Calculated properties

When ordered CaTe0.2Se0.8 [Immm, No. 71] is calculated with r2SCAN meta-GGA (remark: without LO-TO splitting), the highest Γ-point phonon frequency is 242 cm^-1. Experimentally, LiAsF6 (R-3) has a highest zone-centre phonon of 712 cm⁻¹ (powder, infrared absorption). When LiAsF6 [R-3] is calculated with PET-OMAD-S+D3(BJ) (machine-learned potential) (remark: without LO-TO splitting), the highest Γ-point phonon frequency is 671 cm^-1. When Nb2CrZn [P4/mmm] (on the lattice of Nb2MoZn) is calculated with PET-OMat-S (machine-learned potential) (remark: without LO-TO splitting), the highest Γ-point phonon frequency is 247 cm^-1. We ran SevenNet-0 (machine-learned potential) on Ga3AlPN3 [Pm, No. 6] (+1.6% uniaxial strain along [100], other dimensions held) (remark: without LO-TO splitting) and found that its highest Γ-point phonon frequency is 504 cm^-1. When TaZrCN [Pmm2, No. 25] is calculated with PET-OMat-S (machine-learned potential) (remark: without LO-TO splitting), the highest Γ-point phonon frequency is 721 cm^-1. When Na2AcScSe4 [P2/m] is calculated with DFT (PBEsol) (remark: without LO-TO splitting), the highest Γ-point phonon frequency is 231 cm^-1. When RuPb2 [I4/mcm, No. 140] (at 6 GPa) is calculated with PET-MAD-S 1.6 (machine-learned potential) (remark: without LO-TO splitting), the highest Γ-point phonon frequency is 191 cm^-1. When delafossite YCuO2 [R-3m, No. 166] (+1.6% biaxial strain in the (0001) plane) is calculated with DFT (PBEsol) (remark: without LO-TO splitting), the highest Γ-point phonon frequency is 669 cm^-1. When CdCuOS [P4/nmm, No. 129] is calculated with MACE-MPA-0 (machine-learned potential) (remark: without LO-TO splitting), the highest Γ-point phonon frequency is 533 cm^-1. When TaIrCu4 [F-43m, No. 216] is calculated with PET-OMat-S (machine-learned potential) (remark: without LO-TO splitting), the highest Γ-point phonon frequency is 386 cm^-1. When ScIrCoO6 [P312] (on the lattice of LaIrCoO6) is calculated with DFT (PBEsol) (remark: without LO-TO splitting), the highest Γ-point phonon frequency is 593 cm^-1. When W2TaVC4 [R-3m, No. 166] is calculated with MACE-MPA-0 (machine-learned potential) (remark: without LO-TO splitting), the highest Γ-point phonon frequency is 584 cm^-1. When K2CdSiO4 [I-4, No. 82] is calculated with r2SCAN meta-GGA (remark: without LO-TO splitting), the highest Γ-point phonon frequency is 880 cm^-1. When ordered Mg0.25Hg0.75Se0.25Te0.75 [R3m, No. 160] (+0.8% biaxial strain in the (0001) plane) is calculated with PET-OMat-S (machine-learned potential) (remark: without LO-TO splitting), the highest Γ-point phonon frequency is 246 cm^-1. We ran DFT (PBEsol) on W4Nb3Mo [Cm, No. 8] (remark: without LO-TO splitting) and found that its highest Γ-point phonon frequency is 281 cm^-1. When MnCuZn6 [P4/mmm, No. 123] (-2% biaxial strain in the (001) plane) is calculated with DFT (PBEsol) (remark: without LO-TO splitting), the highest Γ-point phonon frequency is 237 cm^-1. When SrGdAu2Ga2 [P-3m1, No. 164] is calculated with r2SCAN meta-GGA (remark: without LO-TO splitting), the highest Γ-point phonon frequency is 174 cm^-1. We ran HSE06 hybrid DFT on MgCrF6 [R-3, No. 148] (remark: without LO-TO splitting) and found that its highest Γ-point phonon frequency is 679 cm^-1. We ran GFN1-xTB (tight binding) on GeSiC [P3m1, No. 156] (at 9 GPa) (remark: without LO-TO splitting) and found that its highest Γ-point phonon frequency is 708 cm^-1. When BeCd4S2Se3 [R3m, No. 160] is calculated with r2SCAN meta-GGA (remark: without LO-TO splitting), the highest Γ-point phonon frequency is 551 cm^-1. When LaIrGe2Sn [I4mm, No. 107] is calculated with rev-vdW-DF2 (remark: without LO-TO splitting), the highest Γ-point phonon frequency is 240 cm^-1. When SrGeCl6 [Fm-3m] is calculated with HISS (remark: without LO-TO splitting), the highest Γ-point phonon frequency is 360 cm^-1. When ZrIrZnIn [F-43m, No. 216] (+1% uniaxial strain along [110]) is calculated with DFT (PBEsol) (remark: without LO-TO splitting), the highest Γ-point phonon frequency is 197 cm^-1. When La2Ni2Ga [Immm, No. 71] is calculated with DFT (PBEsol) (remark: without LO-TO splitting), the highest Γ-point phonon frequency is 190 cm^-1.